First-principles data

At the HSE06 level, BaMg5As4 in P-3m1, no. 164 shows a computed smallest direct band-gap energy Eg,dir of 1.76 eV.
At the HSE06 level, RaSi4O9 in P321, no. 150 shows a computed smallest direct band-gap energy Eg,dir of 6.29 eV, a mass density of 4.77 g/cm3 and a decomposition energy ΔEd (compound minus competing phases) of 52 meV atom⁻¹.
According to HSE06, Mg2GaSbN4 in Pmn21, no. 31 has a computed smallest direct band-gap energy Eg,dir of 2.64 eV and a computed band gap with SOC of 2.64 eV.
At the HSE06+D3 level, Ag2BeSiTe4 in I-42m, no. 121 shows a computed smallest direct band-gap energy Eg,dir of 1.03 eV and a mass density of 5.94 g/cm3.
According to r2SCAN, YAlO3 in P63cm, no. 185 has a computed smallest direct band-gap energy Eg,dir of 4.70 eV.
According to HSE06+D3, GeSe2 in Ibam, no. 72 has a computed smallest direct band-gap energy Eg,dir of 1.98 eV, a mass density of 4.67 g/cm3 and a decomposition energy ΔEd (compound minus competing phases) of 46 meV atom⁻¹. As measured, GeSe2 (P21/c) has a band gap of 2.5 eV (crystalline). As measured, GeSe2 (layered, α-GeS2 type, P21/c) has a density of 4.39 g/cm³.
At the HSE06 level, Ba2NbSbO6 in R3 shows a computed smallest direct band-gap energy Eg,dir of 3.69 eV and a computed band gap with SOC of 3.24 eV.
According to HSE06, Li2La2PdPt3O8 in Pmm2, no. 25 has a computed smallest direct band-gap energy Eg,dir of 1.32 eV.
According to r2SCAN, Mg2ZnF6 in P42/mnm, no. 136 has a computed smallest direct band-gap energy Eg,dir of 6.51 eV.
At the HSE06+D3 level, ordered Cd0.75Zn0.25Te in I-42m, no. 121 shows a computed smallest direct band-gap energy Eg,dir of 1.83 eV, a computed band gap with SOC of 1.52 eV, a mass density of 5.95 g/cm3 and a decomposition energy ΔEd (compound minus competing phases) of 2 meV atom⁻¹.
According to HSE06, Rb2O2 in Immm has a computed smallest direct band-gap energy Eg,dir of 3.48 eV and a computed band gap with SOC of 3.40 eV.
At the HSE06 level, LiMoOCl2F3 in C2/m, no. 12 shows a computed smallest direct band-gap energy Eg,dir of 2.59 eV.
According to HSE06, ordered CsInTe0.5S1.5 in C2/c, no. 15 has a computed smallest direct band-gap energy Eg,dir of 2.42 eV.
At the HSE06 level, CaAl2Si2-type BaCd2As2 shows a computed smallest direct band-gap energy Eg,dir of 0.98 eV. Experiment gives it a band gap of 0.73 eV (powder, photoluminescence).
According to r2SCANh, ZnAlON in Pca21, no. 29 has a computed smallest direct band-gap energy Eg,dir of 3.53 eV, a mass density of 4.64 g/cm3 and a decomposition energy ΔEd (compound minus competing phases) of 7 meV atom⁻¹.
At the HSE06 level, GaN in Pm-3n shows a computed smallest direct band-gap energy Eg,dir of 2.80 eV, a mass density of 4.99 g/cm3 and a decomposition energy ΔEd (compound minus competing phases) of 147 meV atom⁻¹. In the lab, GaN (wurtzite, P63mc) shows a band gap of 3.4 eV (optical). In the lab, GaN (zincblende, wurtzite) shows a density of 6.1 g/cm³ (300 K).
According to HSE06, Y2WO6 in P321 has a computed smallest direct band-gap energy Eg,dir of 4.92 eV, a mass density of 6.33 g/cm3 and a decomposition energy ΔEd (compound minus competing phases) of 17 meV atom⁻¹. Experimentally, Y2WO6 (P21/m) has a density of 6630 kg/m³.
At the HSE06 level, chalcopyrite MgSiP2 in I-42d, no. 122 shows a computed smallest direct band-gap energy Eg,dir of 1.99 eV, a mass density of 2.28 g/cm3 and a decomposition energy ΔEd (compound minus competing phases) of -68 meV atom⁻¹. As measured, MgSiP2 (I-42d) has a band gap of 2.03 eV (chalcopyrite) and a density of 2.3 g/cm³ (chalcopyrite, 298 K, X-ray).
At the HSE06 level, LiGaTi2O6 in R3 shows a computed smallest direct band-gap energy Eg,dir of 5.08 eV.
According to HSE06+D3, galena (PbS) in Fm-3m, no. 225 has a computed smallest direct band-gap energy Eg,dir of 0.64 eV and a mass density of 7.86 g/cm3. In the lab, it shows a smallest direct gap of 0.41 eV (rocksalt, 300 K) and a density of 7.597 g/cm³.
According to r2SCAN, forsterite (Mg2SiO4) in Pnma has a computed smallest direct band-gap energy Eg,dir of 5.69 eV. Measurements on it find a band gap of 8.7 eV (forsterite, 300 K, normal-incidence specular reflectance).
According to HSE06, cubic ScN has a computed smallest direct band-gap energy Eg,dir of 2.00 eV and a mass density of 4.33 g/cm3. Experiment gives ScN (Fm-3m) a smallest direct gap of 2.1 eV (rock-salt) and a density of 4.21 g/cm³ (cubic, theoretical (fully dense) density).
According to HSE06, MoO3 in C2/m, no. 12 has a computed smallest direct band-gap energy Eg,dir of 4.48 eV. Experimentally, MoO3 (orthorhombic alpha-MoO3, Pnma) has a smallest direct gap of 3.2 eV (nanostructure, diffuse reflectance spectroscopy).
According to HSE06, K2V3O8 in P21212, no. 18 has a computed smallest direct band-gap energy Eg,dir of 3.07 eV, a mass density of 2.74 g/cm3 and a decomposition energy ΔEd (compound minus competing phases) of 20 meV atom⁻¹. Experimentally, K2V3O8 (P4bm) has an optical gap of 0.5 eV (in the basal plane, ab-plane reflectance with Kramers-Kronig analysis).